Computed values

| Compound | Symmetry | Case | Functional | Remark | Result | experimental value |
|---|---|---|---|---|---|---|
| ordered NbIrSi₀.₅Ge₀.₅ | P-6m2 | - | r2SCAN+SOC | - | calculated bandgap energy 0.0 eV | - |
| HfBiTe | - | sheet | rev-vdW-DF2 | doubtful | WF 4.8 eV | - |
| In2Se | R-3m | - | hybrid DFT (HSE06) | - | E_f -0.3 eV atom⁻¹ | - |
| Y2CdAg | Fm-3m | - | hybrid DFT (HSE06) | - | calculated bandgap energy 0.0 eV | - |
| CaF2-type platinum dialuminide | - | - | r2SCAN+SOC | - | mean atomic volume 17 Å³ per atom | volume = 17.20 Å³/atom (diffraction) |
| Sb₂SSe₂ | - | sheet, 180°-twisted bilayer, Se-on-Se stacking | r2SCAN+D3(BJ) | - | interlayer binding energy of the bilayer 0.195 J/m² | - |
| CoNiAu2Cu2In2 | Pmmm | 2 + 2 superlattice | DFT (r2SCAN) | not the ground state | electronic DOS in a window of about ±0.4 eV centered on the Fermi energy 0.384 states/eV per atom; electron spin polarization in an energy window around EF -11.69 %; maximum site-projected spin moment 1.888 Bohr magnetons | - |
| ordered Sr₀.₅Ca₀.₅AgAs₀.₅P₀.₅ | P-3m1 | (2,2) superlattice | hybrid DFT (HSE06) | - | me* 0.06 m_0 | - |